Within WC, CuNb (R-3m) is found to have a calculated electronic band gap of 0.0 eV. Pb7GeO8 (Cm) was studied in rev-vdW-DF2, where its calculated electronic band gap equals 1.1 eV. Within HSE06, NaNbO2 (P63/mmc) is found to have a calculated electronic band gap of 2.3 eV. Within RPBE, TiTaSi2 (R-3m) (biaxially strained by -2% in the (0001) plane) is found to have a calculated electronic band gap of 0.0 eV. Within PBE+D3, Se (P3121) is found to have a calculated electronic band gap of 0.5 eV. In the lab, Se (P3121) shows a band gap of 1.8 eV (hexagonal selenium, quoted experimental value). Within HSE06@PBE, Na2CO3 (P63/mmc) is found to have a calculated electronic band gap of 5.2 eV. Within PBE, SiGe (Pmma) is found to have a calculated electronic band gap of 0.3 eV. Measurements on Si0.5Ge0.5 (alloy, amorphous) find an optical gap of 1.45 eV (film, hydrogenated a-Si,Ge:H, about 50 at.% Ge, glow discharge, Tauc plot). Within HSE06, wurtzite ZnTe (P63mc) (at 2 GPa) is found to have a calculated electronic band gap of 2.5 eV. In experiments on ZnTe (P63mc), the band gap is 2.3 eV (nanostructure, micro-photoluminescence of single nanowires at room temperature). Within WC, corundum-type dirhodium trioxide (biaxially strained by +1% in the (10-10) plane) is found to have a calculated electronic band gap of 0.6 eV. Experimentally, unstrained Rh2O3 (Rh2O3-I, corundum, R-3c) has an optical gap of 1.22 eV (indirect, weak transition near 830 nm, reflectance). ScF3 (R-3c) was studied in HSE06, where its calculated electronic band gap equals 8.8 eV. Within PBE, GeSi13 (R3m) is found to have a calculated electronic band gap of 0.6 eV. Within PBE0@PBE, Al2AsPO8 (P222) (ε_biax = -2.4% in the (100) plane, all other strains zero) is found to have a calculated electronic band gap of 6.3 eV. Zn2HgS3 (P3m1) (biaxially strained by -1% in the (0001) plane) was studied in LDA, where its calculated electronic band gap equals 0.3 eV. Within r²SCAN, Y2GeSiO7 (Cm) (-1% uniaxial deformation along [001]) is found to have a calculated electronic band gap of 5.2 eV. Within PBEsol, Ni2TiSb (P6_3/mmc) (with the lattice vectors of HfNi2Sb) is found to have a calculated electronic band gap of 0.0 eV. Ag2NiSn (Pmmn) was studied in PBE, where its calculated electronic band gap equals 0.0 eV.